Calculated properties

At the hybrid DFT (HSE06) level, CsCl₂ [I4/mmm, No. 139] (-1.5% uniaxial strain along [100]) shows a computed lowest direct band-gap energy E_dir of 3.359 eV.
At the rVV10 level, BiSbSe₂Te [P2₁/m, No. 11] (at 3 GPa) shows a computed lowest direct band-gap energy E_dir of 0.215 eV. In experiments on BiSbSe2Te (alloy, R-3m) at ambient pressure, the band gap is 0.26 eV (5 K, onset of infrared transmittance).
According to DSH, iodine(III) fluoride (IF₃) [Cmc2₁, No. 36] (at 4 GPa) has a computed lowest direct band-gap energy E_dir of 4.167 eV.
According to r2SCANh+SOC, BeZn₄Se₄Te [Cm, No. 8] has a computed lowest direct band-gap energy E_dir of 2.357 eV.
According to optB88-vdW, Pb₃Sn₂SeTe₄ [R3̄m, No. 166] (+1.6% biaxial strain in the (11-20) plane) has a computed lowest direct band-gap energy E_dir of 0.444 eV.
At the CAM-B3LYP+SOC level, ordered In₀.₅Al₀.₅Sb₀.₇₅As₀.₂₅ [R3m, No. 160] shows a computed lowest direct band-gap energy E_dir of 2.302 eV.
According to HISS, TiMnRhSi [F4̄3m, No. 216] has a computed lowest direct band-gap energy E_dir of 2.373 eV, a directionally averaged hole effective mass (harmonic mean) of 0.397 m_0, a G_H of 166.1 GPa, a Hill Young's modulus E_H of 408.1 GPa, an elastic modulus C11 of 466.1 GPa and an elastic modulus C12 of 142.4 GPa.
At the HSEsol level, MgCdZn4Te6 [P3m1] shows a computed lowest direct band-gap energy E_dir of 1.756 eV.
At the RS-DDH level, Al₃AsSb₂ [I4̄m2, No. 119] (-3% uniaxial strain along [001]) shows a computed lowest direct band-gap energy E_dir of 1.351 eV.
At the MN15 level, Mg₂CdP₂ [P3m1, No. 156] (on the lattice of Mg2ZnP2) shows a computed lowest direct band-gap energy E_dir of 3.706 eV.
According to hybrid DFT (HSE06), RbK₂LaCl₆ [R3, No. 146] (+4.5% uniaxial strain along [0001], other dimensions held) has a computed lowest direct band-gap energy E_dir of 6.601 eV.
At the hybrid DFT (HSE06) level, Cd2HfSnO6 [R3] (+3% biaxial strain in the (0001) plane) shows a computed lowest direct band-gap energy E_dir of 3.276 eV.
According to hybrid DFT (HSE06), CaAsH [P2₁/m, No. 11] (on the lattice of SrAsH) has a computed lowest direct band-gap energy E_dir of 1.605 eV.
According to LAK, NaAu₃TiS₄ [P4̄3m, No. 215] has a computed lowest direct band-gap energy E_dir of 1.119 eV.
According to DFT (PBEsol), Pb₃CdS₂Se₂ [R3m, No. 160] (+3.6% shear strain between [11-20] and [1-100]) has a computed lowest direct band-gap energy E_dir of 0.405 eV.
According to HSEsol, GeSi₂ [P3m1, No. 156] (-2.4% uniaxial strain along [0001]) has a computed lowest direct band-gap energy E_dir of 1.517 eV.